Calculated properties

AsN9 (space group P2_1/c, No. 14) was studied in HSE06, where its computed least direct gap equals 4.83 eV, its computed band gap with spin-orbit coupling equals 4.82 eV, its density equals 1.81 g/cm³ and its energy above competing phases equals 772 meV/atom.

Ag2GaAlTe4 (space group I-4) was studied in HSE06, where its computed least direct gap equals 1.64 eV.

YAlGeO5 (space group Pbam, No. 55) was studied in HSE06, where its computed least direct gap equals 5.95 eV and its computed band gap with spin-orbit coupling equals 5.95 eV.

Li2CaHfF8 (space group I-4, No. 82) was studied in HSE06, where its computed least direct gap equals 9.56 eV.

CuZn2GaS4 (space group I-42m) was studied in HSE06, where its computed least direct gap equals 2.69 eV.

NbS2Cl2 (space group C2/m, No. 12) was studied in HSE06, where its computed least direct gap equals 2.40 eV.

Bi3O2S3 (space group I4/mmm, No. 139) was studied in HSE06, where its computed least direct gap equals 0.93 eV.

Within HSE06, Li4Ca3Si2N6 (space group C2/m, No. 12) is found to have a computed least direct gap of 3.60 eV.

Within HSE06, Sc2SnTe4 (space group C2/m, No. 12) is found to have a computed least direct gap of 1.06 eV.

Li3As (space group P6_3/mmc, No. 194) was studied in HSE06+D3, where its computed least direct gap equals 2.73 eV, its density equals 2.77 g/cm³ and its energy above competing phases equals 22 meV/atom. Experimentally, it has a density of 2.42 g/cm³ (Na3As type).

RbNaS (space group P4/nmm, No. 129) was studied in HSE06, where its computed least direct gap equals 3.55 eV and its computed band gap with spin-orbit coupling equals 3.43 eV.

BaSi4O9 (space group P-6c2, No. 188) was studied in r2SCAN0, where its computed least direct gap equals 7.51 eV, its computed band gap with spin-orbit coupling equals 7.29 eV, its density equals 3.86 g/cm³ and its energy above competing phases equals 7 meV/atom.

Within HSE06, ZrSe3 (space group P2_1/m, No. 11) is found to have a computed least direct gap of 1.38 eV.

CsYHgSe3 (space group Cmcm, No. 63) was studied in HSE06, where its computed least direct gap equals 2.36 eV and its computed band gap with spin-orbit coupling equals 2.26 eV. Experiment gives CsYHgSe3 (Cmcm) a band gap of 2.54 eV (single crystal, (001) face, single-crystal optical absorption) and an optical gap of 2.54 eV (orthorhombic, single crystal, (001) face).

CuNbO3 (space group C2/m, No. 12) was studied in r2SCANh, where its computed least direct gap equals 2.04 eV, its computed band gap with spin-orbit coupling equals 1.99 eV and its density equals 4.96 g/cm³. In experiments on CuNbO3 (C2/m), the smallest direct gap is 2.09 eV (powder, diffuse reflectance) and the band gap is 2.0 eV (approximate value).

K4BeAs2 (space group R-3m, No. 166) was studied in HSE06+D3, where its computed least direct gap equals 1.81 eV, its computed band gap with spin-orbit coupling equals 1.73 eV, its density equals 2.34 g/cm³ and its energy above competing phases equals -17 meV/atom.